| formula | symmetry | system | functional | remark | result | measured |
|---|---|---|---|---|---|---|
| PbSb2O6 | P-31m | - | PET-MAD-S 1.6 (machine-learned potential) | - | volume 15 Å³ per atom | volume 14.49 Å³/atom (diffraction) |
| InB₂AlP₄ | Amm2, orthorhombic | uniaxial strain ∥ [001]: +1% | PET-MAD-S 1.6+D3(BJ) (machine-learned potential) | - | lowest optical phonon at the zone centre (negative if imaginary) 68.53 cm⁻¹ | - |
| IrFeCoSi | F-43m | - | MACE-MPA-0 (machine-learned potential) | - | volume 12 Å³ per atom | - |
| ordered ZnS₀.₆₂₅Se₀.₃₇₅ | P3m1, trigonal | +2% biaxial (0001) strain at constant perpendicular cell length | GGA-PBEsol | - | hole mass (harmonic mean over directions) 0.388 m_e; energy relative to the unstrained cell 7.756 meV/atom; mean in-plane stress, positive in tension 3.159 GPa | - |
| Ta₂NbCN₂ | Pm, monoclinic | +3% biaxial (100) strain at constant perpendicular cell length | LDA | - | density of states within about 0.2 eV of the Fermi level 0.241 states/eV per atom | - |
| rock-salt titanium mononitride | - | - | GGA-PBEsol | - | bulk modulus 302 GPa | bulk modulus 318 GPa (rock-salt) |
| GeTiO3 | R-3 | - | MS2 | - | theoretical band gap 1.4 eV | - |
| CdCoBr₄ | - | freestanding sheet, biaxially strained in plane by -2% | GGA-PBE | - | work function 6.0 eV | - |
| SnGeSi2O8 | Imm2 | -1.2% biaxial strain in the (100) plane | GGA-PBEsol | - | longest distance from Ge to its first shell of neighbours 1.913 Å; strain normal to the (100) plane 0.501 % | - |
| ZnSnO₂ | P4/nmm, tetragonal | - | SevenNet-l3i5+D3(BJ) (machine-learned potential) | - | elastic constant C11 98.97 GPa; elastic constant C12 111.0 GPa; elastic constant C13 9.54 GPa; elastic constant C33 48.68 GPa; elastic constant C44 -71.04 GPa | - |
| In₃BP₃Sb | P3m1, trigonal | - | GGA-PBEsol | - | energy of formation 0.2 eV per atom | - |
| Cd₂ZnS₃ | I-4m2, tetragonal | uniaxial strain ∥ [100]: +3% | Stillinger-Weber (force field) | - | energy relative to the unstrained cell 6.759 meV/atom; uniaxial stress, positive in tension 3.115 GPa | - |
| WMoSe₃Te | P3m1, trigonal | - | HSE06@PBE | - | theoretical band gap 1.1 eV | - |
| Nb₂TaCN₂ | I4mm, tetragonal | - | SevenNet-l3i5 (machine-learned potential) | without LO-TO splitting | top optical phonon 570 cm⁻¹ | - |
| Al₃PAs₂ | P3m1, trigonal | - | GFN1-xTB (tight binding) | - | volume 22 Å³ per atom | - |
| InWO₃ | Pm-3m, cubic | uniaxial strain ∥ [001]: +0.75% | PET-OMat-S (machine-learned potential) | - | lowest optical phonon at the zone centre (negative if imaginary) 84.65 cm⁻¹ | - |